DFT results

Crystal	Symmetry	System	Method	Remark	Result	measured
Ti₂SiMoC₄	P3m1	-	DFT (LDA)	-	density of states within about 0.2 eV of the Fermi level 0.288 states/eV per atom	-
Zr₆CN₅	P3̄m1	on the lattice of Ti6CN5	DFT-HSE06	-	density of states within about 0.4 eV of the Fermi level 0.211 states/eV per atom	-
MoWRh6	P-6m2	-	DFT-r2SCAN	-	density of states within about 0.4 eV of the Fermi level 0.736 states/eV per atom; highest zone-centre vibration of the computed cell 245.7 cm⁻¹; energy of mixing from WRh3 and MoRh3 in the P63/mmc structure -0.614 meV/atom	-
Co2FeSi	Fm-3m	-3.6% uniaxial strain along [001], other dimensions held	DFT-HSE06	-	density of states within about 0.2 eV of the Fermi level 0.112 states/eV per atom; spin polarisation near the Fermi level 100 %; largest spin moment on one atom 3.293 μB; energy relative to the unstrained cell 17.26 meV/atom; uniaxial stress, positive in tension -14.09 GPa	unstrained Co2FeSi (L2_1 full Heusler, Fm-3m): ordered moment = 2.6 μB (for Fe, 300 K, XMCD at L2)
AuCaBa₃	Pm3̄m	-	MACE-MPA-0 (machine-learned potential)	-	shear modulus (Hill average) 6.51 GPa; Young's modulus (Hill average) 16.89 GPa; elastic constant C11 28.53 GPa; elastic constant C12 6.44 GPa; elastic constant C44 4.51 GPa; Poisson's ratio (Hill average) 0.296	-
Rb2K2CdBi2	R-3m	-	DFT-PBEsol	-	electron effective mass 0.17 m_e	-
Cd₂Ir	Fm3̄m	-	DFT-PBEsol	doubtful: two programs disagree under PBEsol	volume 20.6 Å³/atom	-
Sc5InN6	Pmmm	-	DFT-r2SCAN	-	formation energy -1.80 eV/atom	-